orthorhombic Ge2N2O [Cmc21], uniaxially strained by -1% along [001] | MACE-MPA-0 (machine-learned potential) | average volume per atom: 14.1 Å^3/atom; vs observed: unstrained Ge2N2O (Cmc21): volume = 13.68 Å³/atom (diffraction)
orthorhombic MnFePd3Ni3 [Pmmm], uniaxially strained by +2.4% along [010] | r²SCAN | average volume per atom: 13.0 Å^3/atom
rhombohedral Ga2S3 [R-3c], +1.2% equibiaxial strain in (0001) | PBE | cell parameter a: 6.283 Å | c: 16.69 Å | mass per unit volume: 4.115 g/cm³ | nearest-neighbor distance averaged over all atoms: 2.432 Å | shortest Ga–neighbor distance in the first coordination shell: 2.432 Å | longest Ga bond length in the first coordination shell: 2.578 Å; vs observed: unstrained Ga2S3 (Cc): density = 3.65 g/cm³ (298 K)
trigonal Al6P5As [P3m1] | GW (G0W0 from PBE) | calculated bandgap: 2.01 eV
cubic Nb6BiSb [Pm-3], shear strain of +1.5% between the [001] and [110] directions | PBEsol | DOS near EF (about ±0.2 eV): 0.510 states/eV per atom | strain-induced change in total energy: 0.951 meV/atom | tangential stress: 1.073 GPa
orthorhombic ordered Si0.25Ge0.75O2 [Immm] | PBEsol | hole conductivity effective mass (directional harmonic mean): 1.258 m₀
hexagonal PbCdSSe [P-6m2], at 6 GPa | LDA | average volume per atom: 26.4 Å^3/atom
hexagonal ErHf [P-6m2] | r2SCAN+D3(BJ) | calculated bandgap: 0.00 eV
monoclinic Ta6CN5 [P2/m] | r²SCAN | DOS near EF (about ±0.4 eV): 0.362 states/eV per atom
hexagonal ordered MgCl1.5Br0.5 [P-6m2] | PBEsol (remark: doubtful) | hole conductivity effective mass (directional harmonic mean): 2.948 m₀
beta-InSe [P63/mmc], -1.5% equibiaxial strain in (0001) | LDA (remark: without LO-TO splitting) | top zone-centre optical mode: 235 cm-1; vs observed: unstrained InSe (P63/mmc): highest zone-centre phonon = 227 cm⁻¹ (micro-Raman at room temperature)
AlB2-type HoB2, +2% equibiaxial strain in (0001) | PBE | strain perpendicular to the (0001) plane: -0.778 %
monoclinic WMoGeSi3 [Cm], uniaxially strained by +3% along [100] | PBEsol | DOS near EF (about ±0.2 eV): 0.159 states/eV per atom | strain-induced change in total energy: 16.23 meV/atom | uniaxial stress σ (positive in tension): 12.18 GPa
ordered In0.5Ga0.5Se, sheet, isotropic in-plane strain of +2.25% | PBEsol | lowest q = 0 optical phonon frequency ν_opt (minus sign if imaginary): 44.25 cm-1
trigonal ordered Ga0.5Al0.5Sb [P3m1], -4.5% equibiaxial strain in (11-20) | PBE | average volume per atom: 28.4 Å^3/atom
trigonal MnFeAsCl [P3m1], at 4 GPa | PBE | calculated bandgap: 0.00 eV
In3ScN4 [P3m1] | MACE-MPA-0 (machine-learned potential) | average volume per atom: 15.7 Å^3/atom
tetragonal FeAu7 [I4/mmm], uniaxially strained by +2% along [110] | PBEsol | mean transverse strain ε_trans: -0.900 %
orthorhombic CsGeI2Br [Pmmm], uniaxially strained by -1% along [100] | PBE | average volume per atom: 40.4 Å^3/atom
In2CeAs2 [P-3m1] | PW91 (remark: doubtful) | DOS near EF (about ±0.2 eV): 2.084 states/eV per atom
orthorhombic ScPb2TaO6 [Amm2] | HSE06 | calculated direct gap Eg,dir: 3.964 eV
trigonal Ba2SrNb3O9 [P-3m1] | SevenNet-l3i5 (machine-learned potential) | G_VRH: 74.53 GPa | aggregate Young's modulus Y (VRH): 194.8 GPa | elastic stiffness c11: 263.6 GPa | elastic stiffness c12: 112.9 GPa | elastic stiffness c13: 129.7 GPa | elastic stiffness c33: 244.2 GPa
orthorhombic MgCu2O3 [Pmmn] | PBEsol | DOS near EF (about ±0.4 eV): 0.354 states/eV per atom
GeSc2Se2Te2, sheet | PET-OMat-S (machine-learned potential) (remark: without LO-TO splitting) | top zone-centre optical mode: 267 cm-1